## Br1 Cs1 F1 (I4/mmm)
r²SCAN+rVV10 and r²SCAN results
electron Fröhlich parameter α$_e$: 6.84
average LO phonon energy: 28 meV

## TlBi$_2$ intermetallic (P6/mmm)
PBEsol + spin-orbit coupling results
bulk resistivity at room temperature: 46.0 uOhm cm
expt.: resistivity = 103.7 μΩ cm (hexagonal AlB2-type, ceramic, 300 K, four-probe resistivity)